With HSE06 hybrid DFT, we obtain for TiBa4N4 (P-1) a theoretical minimum direct band gap of 1.69 eV and a theoretical fundamental gap including spin–orbit effects of 1.66 eV.
Calculations on α-PbO with HSE06 hybrid DFT yield a theoretical minimum direct band gap of 3.25 eV and a theoretical fundamental gap including spin–orbit effects of 1.81 eV. As measured, it has a smallest direct gap of 2.84 eV (300 K, optical absorption) and a band gap of 1.9 eV (tetragonal, indirect).
With HSE06 hybrid DFT, we obtain for BiCsTe2 (R-3m) a theoretical minimum direct band gap of 1.78 eV and a theoretical fundamental gap including spin–orbit effects of 0.77 eV.
Calculations on ErNaP2S6 (P-1) with HSE06 hybrid DFT (remark: 4f levels left out) yield a theoretical minimum direct band gap of 3.57 eV and a theoretical fundamental gap including spin–orbit effects of 3.54 eV.
With HSE06 hybrid DFT, we obtain for ZrCaGeO5 (P-1) a theoretical minimum direct band gap of 5.69 eV, a density of 4.42 g cm⁻³ and an energy relative to competing phases of 5 meV per atom.
Calculations on neighborite (MgNaF3) with HSE06 hybrid DFT yield a theoretical minimum direct band gap of 9.51 eV.
Calculations on USrF6 (Fm-3m) with HSE06 hybrid DFT yield a theoretical minimum direct band gap of 3.62 eV and a theoretical fundamental gap including spin–orbit effects of 3.37 eV.
With HSE06 hybrid DFT, we obtain for low-BaSi2O5 a theoretical minimum direct band gap of 6.83 eV.
Calculations on NiTmSb (F-43m) with HSE06 hybrid DFT (remark: 4f levels left out) yield a theoretical minimum direct band gap of 1.52 eV and a theoretical fundamental gap including spin–orbit effects of 0.39 eV. When NiTmSb (F-43m) is measured, the band gap is 0.26 eV (polycrystal, 97% dense, Arrhenius fit of the intrinsic resistivity above 750 K).
With HSE06 hybrid DFT, we obtain for ZnLa2O4 (Cmce) a theoretical minimum direct band gap of 3.12 eV and a theoretical fundamental gap including spin–orbit effects of 3.12 eV.
Calculations on Be2Si2AsP3 (C2) with HSE06 hybrid DFT yield a theoretical minimum direct band gap of 1.76 eV, a theoretical fundamental gap including spin–orbit effects of 1.61 eV, a density of 2.94 g cm⁻³ and an energy relative to competing phases of 5 meV per atom.
Calculations on Lu6WO12 (R-3) with HSE06 hybrid DFT yield a theoretical minimum direct band gap of 4.41 eV and a theoretical fundamental gap including spin–orbit effects of 4.23 eV.
Calculations on InBi2O4F (C2/m) with HSE06 hybrid DFT yield a theoretical minimum direct band gap of 3.44 eV.
With HSE06 hybrid DFT, we obtain for wurtzite-stannite CdCu2SiSe4 a theoretical minimum direct band gap of 1.58 eV, a theoretical fundamental gap including spin–orbit effects of 1.54 eV, a density of 5.32 g cm⁻³ and an energy relative to competing phases of -23 meV per atom.
Calculations on Hf3Sr2O8 (C2/m) with HSE06 hybrid DFT yield a theoretical minimum direct band gap of 6.15 eV.
With HSE06 hybrid DFT, we obtain for MoCu2O5 (C2/m) a theoretical minimum direct band gap of 3.26 eV, a theoretical fundamental gap including spin–orbit effects of 3.18 eV, a density of 4.57 g cm⁻³ and an energy relative to competing phases of 24 meV per atom.